DFT results

orthorhombic FeB in Cmcm, (001) surface plane, 5.9-Å-thick slab
functional: PBE
surface energy per unit area: 3.04 J m⁻²

orthorhombic MgPb in Pmma
functional: PBEsol
DOS near E_F (about ±0.2 eV): 0.416 states/eV per atom
average Fermi velocity: 11.64 10⁵ m/s

BiSb3Se2Te4, 2D form
functional: PBE0@PBE
calculated widest band gap in the vicinity of the Fermi level: 1.555 eV
calculated E_LUMO − E_HOMO: 1.555 eV

B1 KI, (001) surface plane, 18.0-Å-thick slab
functional: PW91
remark: doubtful: it includes the strain energy of another functional's geometry
surface energy per unit area: 0.08 J m⁻²
lab value: surface energy = 0.139 J/m² ((001) face, extrapolated to 0 K, cleavage or contact angle)

B2 IrAl, V_Al×, 32-atom simulation cell, Al-rich chemical potentials
functional: PBEsol
energy of formation: 2.06 eV

tetragonal BaSrTi2O6 in P4mm, vanadium-on-Ti substitution (6-fold site), site fraction 1/6
functional: PBE
total spin moment per cell: 1 Bohr magnetons
maximum spin magnetic moment on a single atom: 0.812 Bohr magnetons

tetragonal WMoGe2Si2 in P4mm
functional: PBE
unit-cell edge length a: 3.283 Å
unit cell dimension c: 8.083 Å

orthorhombic SiP2 in Pbam, 2D form, 1-layer
functional: HSE06@PBE
calculated E_g: 2.26 eV
lab value: bulk SiP2 (Pbam): optical gap = 1.89 eV (300 K, optical absorption)

BeZn3S3Se in R3m, (11-20) surface, 5.6 Å film
functional: PET-MAD-S 1.6 (machine-learned potential)
surface energy per unit area: 0.49 J m⁻²

hexagonal GeSb2Te4, (10-11) surface plane, 3.7-Å-thick slab
functional: PBE
surface energy per unit area: 0.31 J m⁻²

β-BaZn2P2, (101) surface plane, 7.6-Å-thick slab
functional: optB88-vdW
remark: doubtful: it includes the strain energy of another functional's geometry
surface energy per unit area: 0.79 J m⁻²

clausthalite (PbSe), (110) surface plane, 8.6-Å-thick slab
functional: PBEsol
calculated E_g^dir: 1.080 eV
lab value: bulk PbSe (rocksalt, Fm-3m): smallest direct gap = 0.29 eV (300 K, direct)

hexagonal Na2ThF6 in P-62m, O_i×, 27-atom simulation cell, with respect to the elemental phases
functional: r²SCAN+rVV10
remark: doubtful: it includes the strain energy of another functional's geometry
energy of formation: 2.35 eV

marcasite-type RuAs2, (100) surface plane, 10.9-Å-thick slab
functional: PBEsol
nearest-neighbor distance averaged over all atoms: 2.393 Å
extent of the slab's atomic coordinates along the surface normal: 9.991 Å
minimum distance between any two atoms: 2.353 Å

trigonal Ta2N in P-31m, Ta_i×, supercell size: 27 atoms
functional: PBE
DOS near E_F (about ±0.4 eV): 0.444 states/eV per atom

monoclinic RuNiSi4 in C2/m, (100) surface plane, 18.8-Å-thick slab
functional: PBE
surface energy per unit area: 1.18 J m⁻²